Simulation summary

Ag₃LaGa₂O₆ (space group C2/m)
functional: LDA
me*: 0.38 m0

alpha-V2O5 (space group Pmmn), Te substituting for V, 1 in 8
functional: HISS
remark: doubtful
calculated largest gap near EF: 2.830 eV
experimental value: undoped V2O5 (Pmmn): band gap = 2.4 eV

La₂PbI₂ (space group P-3m1), two-dimensional structure, number of layers: 1
functional: rVV10
energy of cleavage: 0.26 J m⁻²

inverse Heusler Fe₂CoGe
functional: PBEsol
unit-cell parameter a: 5.629 angstrom
experimental value: a = 5.78 Å (polycrystal, 295 K, X-ray diffraction)